| formula | symmetry | system | lab value | method | remark | atomic volume [Å3/atom] |
|---|---|---|---|---|---|---|
| CH8AsN3O4 | #14 | - | volume 9.58 Å³/atom (295 K, diffraction) | r2SCAN+D3(BJ)-ATM | - | 9 |
| Ca3Ni7SiGe | #166 | ordering with R-3m symmetry, 100% of pairs unlike | - | r2SCAN+rVV10 | - | 15 |
| Hf3Ga5 | #47 | - | - | DFT-r2SCAN | - | 17 |
| LaPt4CuGa2 | C2/m | -0.75% biaxial strain in the (001) plane | - | DFT-r2SCAN | - | 17 |
| Ta7Cu6 | #166 | - | - | EAM (force field) | - | 15 |
| RbYIn2Br6 | #146 | - | - | DFT-PBEsol | - | 38 |
| CO2 | Pnma | started as Pna21 | CO2 (Pa-3): volume 14.82 Å³/atom (150 K, diffraction) | SCAN+rVV10 | - | 13 |
| Ba7Al3O2 | #65 | - | - | SevenNet-l3i5 (machine-learned potential) | - | 33 |
| MnFe6Ni7 | #123 | - | - | PET-OMat-S (machine-learned potential) | - | 11 |
| ordered Hg0.8Cd0.2Se0.8Te0.2 | #44 | - | - | PET-OMat-S+D3(BJ) (machine-learned potential) | - | 30 |
| ordered GaSb0.5As0.5 | #65 | - | - | MACE-MPA-0 (machine-learned potential) | - | 29 |
| Al3Se2S | #156 | - | - | DFT (LDA) | - | 23 |
| Mg2CoZn3 | #166 | - | - | DFT-PBEsol | - | 15 |
| TiCoNi2Ge2 | #99 | - | - | PET-OMat-S (machine-learned potential) | - | 13 |
| CsMnVF6 | #162 | - | - | DFT-r2SCAN | - | 18 |
| Mo5Ge3 | I4/mcm | -1.5% uniaxial strain along [001] | - | DFT-PBEsol | - | 15 |
| TiWNi2Si2 | #11 | at 5 GPa | - | DFT-PBEsol | - | 12 |
| Heusler NbCo2Al | - | at 8 GPa | - | DFT-r2SCAN | - | 13 |
| TiMo15 | #221 | - | - | EAM (force field) | - | 16 |
| Sc2Ni6B | #225 | - | - | PET-OMat-S (machine-learned potential) | - | 12 |
| AlB2-type manganese diboride | - | - | volume 7.92 Å³/atom (diffraction) | DFT-r2SCAN | not the ground state | 8 |
| HfOCl2 | #160 | at 0.5 GPa | - | HSE06+D3 | - | 18 |
| Hf4ZnGaN2 | #187 | - | - | mBEEF | - | 15 |
| ordered Mg0.2Hg0.8S | #186 | - | - | DFT-HSE06 | - | 25 |